Calculated properties

rSCAN gives Pt2Ir2W [P4/m, No. 83] ((1,1) superlattice) a near-Fermi-level density of states (DOS, window half-width ≈ 0.4 eV) of 0.949 states/eV per atom. OFR2 gives PtYGe2 [Cmcm, No. 63] a computed bandgap of 0.0 eV. PBEsol gives MgSiAsP [P-4, No. 81] ((2,2) superlattice) an average volume per atom of 22 Å³ per atom. MACE-MPA-0 (machine-learned potential) predicts that AuCeSi [P6_3mc, No. 186] has an elastic stiffness constant C44 of 40.39 GPa, a maximum zone-centre phonon frequency ω_max of the modelled cell of 276.2 1/cm, a VRH Poisson's ratio of 0.264, a longitudinal wave speed c_L in a polycrystal of 3.731 km s⁻¹, a polycrystalline transverse sound velocity of 2.113 km s⁻¹ and an elastic Debye temperature θ_D of 249.8 K. r2SCAN predicts that CuLiSr2P2 [Pmm2, No. 25] ((1,1) superlattice) has an average distance between Li and its 3 nearest neighbours of 2.438 angstrom. In experiments on InTe (Fm-3m), the volume is 29.22 Å³/atom (diffraction). SCAN gives InTe [P6_3/mmc, No. 194] an average volume per atom of 30 Å³ per atom. HSE06+D3(BJ) predicts that AuAgF4 [Pmmm, No. 47] ((1,1) superlattice) has a computed bandgap of 0.0 eV. r2SCAN predicts that ordered Nb3Te0.5S0.5 [F4_132, No. 210] ((2,2) superlattice) has a formation energy from the elements of -0.2 eV/atom. r2SCAN gives Ga2Hf4BC [R3m, No. 160] ((2,2) superlattice) a near-Fermi-level density of states (DOS, window half-width ≈ 0.4 eV) of 0.497 states/eV per atom. PBEsol+DMFT predicts that NiCo4 [Immm, No. 71] has a largest long-lived d-shell local moment in the paramagnetic state of 0.793 Bohr magnetons, a maximum equal-time d-shell moment of 1.615 Bohr magnetons and a m*/m_band of 2.164. r2SCAN predicts that SnCo2Mn4Si [P-4m2, No. 115] ((1,1) superlattice) has a magnetic moment of 1.8 μB/atom. SevenNet-0 (machine-learned potential) gives RuPt5 [Cmmm, No. 65] a formation energy from the elements of 0.0 eV/atom. SCAN+rVV10 gives Mo2MnMgO8 [P2, No. 3] ((1,1) superlattice) an orientationally averaged effective hole mass (harmonic average) of 1.336 m0 and a highest spin moment of any atom of 4.350 Bohr magnetons. vdW-DF3-opt2 predicts that Zr2CN [P4/mmm, No. 123] ((1,1) superlattice) has an elastic Debye temperature θ_D of 719.5 K. r2SCAN gives ordered Mg0.5Zn0.5Se [P-42_1m, No. 113] ((2,2) superlattice) a formation energy from the elements of -1.1 eV/atom. PBEsol gives SnZrSe2S2 [P-4, No. 81] ((2,2) superlattice) (remark: doubtful) a static relative permittivity of 12. Experimentally, CdS (P63mc) has a volume of 25.12 Å³/atom (diffraction). Stillinger-Weber (force field) predicts that wurtzite CdS has an average volume per atom of 25 Å³ per atom. MACE-MPA-0 (machine-learned potential) gives CdMnSe2 [P-3m1, No. 164] ((1,1) superlattice) an elastic Debye temperature θ_D of 187.4 K. TM predicts that ZrSc3 [P2_1/m, No. 11] (remark: doubtful: it includes the strain energy of another functional's geometry) has a formation energy from the elements of 0.0 eV/atom. r2SCAN+D3(BJ) gives a sheet of Ti2PSe2 (two layers, turned 180°, Se over P) an electron work function of 5.4 eV. WC gives InScAg2S4 [I-4, No. 82] ((1,1) superlattice) (remark: doubtful: it includes the strain energy of another functional's geometry) a formation energy from the elements of -0.8 eV/atom. optB86b-vdW gives PtCr [P4/mmm, No. 123] a magnetic moment of 0.4 μB/atom. PBEsol predicts that PtCuSc3 [P2/c, No. 13] ((2,2) superlattice) has a formation energy from the elements of -0.6 eV/atom. r2SCAN gives InTi4 [Immm, No. 71] a lattice constant a of 3.069 angstrom, a lattice parameter b of 3.935 angstrom, a unit cell dimension c of 14.99 angstrom, a volumetric mass density of 5.621 g cm⁻³, a mean NN distance of 2.843 angstrom and an average distance between Ti and its 12 nearest neighbours of 2.941 angstrom. HSE06 predicts that ordered Hf0.5Zr0.5O2 [Pm, No. 6] ((3,3) superlattice) has an electron band mass of 1.14 m0. vdW-DF-cx predicts that AgNiCu2Co2 [Amm2, No. 38] ((1,1) superlattice) has a near-Fermi-level density of states (DOS, window half-width ≈ 0.4 eV) of 1.152 states/eV per atom, a spin polarization P close to the Fermi level of -68.91 % and a highest spin moment of any atom of 1.647 Bohr magnetons. In experiments on NbSiAs (P4/nmm), the volume is 16.04 Å³/atom (diffraction). PET-OMat-S (machine-learned potential) predicts that NbSiAs [P4/nmm] has an average volume per atom of 16 Å³ per atom. Experimentally, ZrB2 (P6/mmm) has a bulk modulus of 240.1 GPa (single crystal, 300 K, rectangular parallelepiped resonance). HSE06 predicts that AlB2-type ZrB2 [P6/mmm] has a B_0 of 252 GPa. MACE-MPA-0 (machine-learned potential) predicts that Cu2Ni3Co3 [Pmm2, No. 25] ((1,1) superlattice) has a formation energy from the elements of 0.1 eV/atom. PET-MAD-S 1.6 (machine-learned potential) predicts that W2BC2 [Imm2, No. 44] has an average volume per atom of 9 Å³ per atom. r2SCAN gives CaFeRuNi3 [P6/mmm] (1 + 1 superlattice) an average volume per atom of 15 Å³ per atom. PET-OMat-S (machine-learned potential) gives SnSiC [I-4m2, No. 119] an elastic Debye temperature θ_D of 336.1 K.